HSE06+D3 predicts that Ba2SI2 in C2/m has a V/N of 43 Å³ per atom.
r²SCAN gives Ti12Fe3Co in #12 a V/N of 15 Å³ per atom.
PBEsol predicts that SrMgZn2Si2 in #164 has a V/N of 19 Å³ per atom.
r²SCAN gives Ca3Zn4 in #71 a V/N of 24 Å³ per atom.
PET-OMat-S (machine-learned potential) gives ordered MgSe0.5S0.5 in #115 a V/N of 25 Å³ per atom.
PBEsol gives Mg5Pd4Sn in #123 a V/N of 17 Å³ per atom.
r²SCAN gives Ag8P in #139 a V/N of 17 Å³ per atom.
PET-OMAD-S (machine-learned potential) gives Ir5Pt in #123 a V/N of 14 Å³ per atom.
r2SCAN+D3(BJ) predicts that TiMoSe4 in #8 has a V/N of 21 Å³ per atom.
r²SCAN predicts that KPbP in #186 has a V/N of 31 Å³ per atom.
PET-MAD-S 1.6 (machine-learned potential) gives Nb2Pt3 in #71 a V/N of 16 Å³ per atom.
rev-vdW-DF2 gives Mo3WO8F8 in #44 a V/N of 13 Å³ per atom.
r2SCAN+rVV10 gives Zr3SSe5 in #8 a V/N of 25 Å³ per atom.
Measurements on ZnAl2Se4 (I-4) find a volume of 23.58 Å³/atom (diffraction). vdW-DF gives ZnAl2Se4 in Fd-3m a V/N of 23 Å³ per atom.
rev-vdW-DF2 predicts that SrGaAlS4 in #125 has a V/N of 24 Å³ per atom.
SevenNet-0 (machine-learned potential) predicts that RuIr in #187 has a V/N of 14 Å³ per atom.
PBEsol gives Ti2PtSiGe in #26 a V/N of 15 Å³ per atom.
Experimentally, InSb (F-43m) has a volume of 34.12 Å³/atom (diffraction). HSE06 predicts that wurtzite indium(III) antimonide has a V/N of 35 Å³ per atom.
PBEsol predicts that Au7In2Ga2 in #12 has a V/N of 19 Å³ per atom.
rVV10 predicts that ZnS2C2O6F6 in #148 has a V/N of 13 Å³ per atom.
PBEsol gives La2Ni2Sn in #127 a V/N of 21 Å³ per atom.
PET-OMat-S (machine-learned potential) gives Fe6MnCo2 in #148 a V/N of 11 Å³ per atom.
PBEsol predicts that Pd5PtPb14 in #107 has a V/N of 25 Å³ per atom.
In the lab, As2Se3 (C2/m) shows a volume of 23.13 Å³/atom (diffraction). HSE06+D3 gives arsenic selenide (As2Se3) in #12 a V/N of 25 Å³ per atom.
HSE06 predicts that B82-Zr2Al has a V/N of 20 Å³ per atom.
When RuO2 (P42/mnm) is measured, the volume is 10.45 Å³/atom (diffraction). r²SCAN gives pyrite-type ruthenium(IV) oxide a V/N of 9 Å³ per atom.
In the lab, RuB2 (Pmmn) shows a volume of 8.97 Å³/atom (diffraction). PBEsol predicts that orthorhombic ruthenium diboride has a V/N of 9 Å³ per atom.
PET-OMat-S (machine-learned potential) predicts that Pd3NiCu2 in #123 has a V/N of 13 Å³ per atom.
PBEsol predicts that Sc2Ti6AsP3 in #38 has a V/N of 15 Å³ per atom.
SevenNet-0 (machine-learned potential) predicts that TiNi8 in #139 has a V/N of 11 Å³ per atom.
rVV10 predicts that HfSnS4 in #15 has a V/N of 23 Å³ per atom.
In the lab, AgInS2 (I-42d) shows a volume of 24.16 Å³/atom (diffraction). LDA gives chalcopyrite AIS in #122 a V/N of 23 Å³ per atom.